CsTa3Te3 (space group P21/m) was studied in DFT (LDA), where its net magnetic moment equals 0.00 μB per atom. Within DFT (r2SCAN), ilmenite CdSnO3 (space group R-3) is found to have a mean electron effective mass of 0.22 electron masses. Within r2SCAN+D4, CuGe2ICl2 (space group P-3m1) is found to have a computed band gap of 0.00 eV. double perovskite Ba2LuBiO6 was studied in hybrid DFT (HSE06), where its formation energy equals -2.46 eV per atom. WMoBC (space group Cmcm) was studied in DFT (r2SCAN), where its net magnetic moment equals 0.00 μB per atom. NaLi5Sn2 (space group R-3m) was studied in DFT (r2SCAN), where its formation energy equals -0.37 eV per atom. Within r2SCAN+rVV10, RbAlTe2 (space group I4/mcm) is found to have a density of 4.49 g/cm³, an energy above competing phases of -85 meV/atom and a cohesive energy of 3.34 eV/atom. Li2In3 (space group P4/nmm) was studied in r2SCAN, from the optical spectrum, where its plasma energy of the free electrons equals 6.78 eV. Ba2OTe (space group P4/nmm) was studied in r2SCAN+rVV10, where its net magnetic moment equals 0.00 μB per atom. As measured, Sr2RuH6 (Fm-3m) has a volume of 12.19 Å³/atom (diffraction). Within r2SCAN+rVV10, Sr2RuH6 (space group Fm-3m) is found to have a volume of 12.0 Å³ per atom. Within Boltzmann equation in r2SCAN, Sc6WO12 (space group R-3) is found to have a mean lattice thermal conductivity at 300 K by the Boltzmann equation in r2SCAN of 5.99 W/(m K). SrNi2Ge2 (space group I4/mmm) was studied in DFT (r2SCAN), where its volume equals 17.8 Å³ per atom. aluminum triiodide (AlI3) (space group P21/c) was studied in hybrid DFT (HSE06), where its computed band gap equals 3.99 eV. ThCu2Sn2 (space group P4/nmm) was studied in DFT (r2SCAN), where its width of the hyperbolic range of photon energy equals 0.00 eV, its chroma C* equals 2, its lightness L* equals 79, its redness a* equals -1, its yellowness b* equals 2 and its least plasma energy over polarisations equals 1.71 eV. Within r2SCAN, from the optical spectrum, ThNiSi (space group I41md) is found to have a plasma energy of the free electrons of 2.98 eV. Ag3O (space group P-3m1) was studied in DFT (r2SCAN) (remark: the magnetic order is undecided), where its largest atomic moment equals 0.26 μB, its magnetisation equals 0.06 T, its size of the spin polarisation at Fermi level equals 65 % and its lead of parallel spins over the best other order equals 0.0 meV per magnetic atom.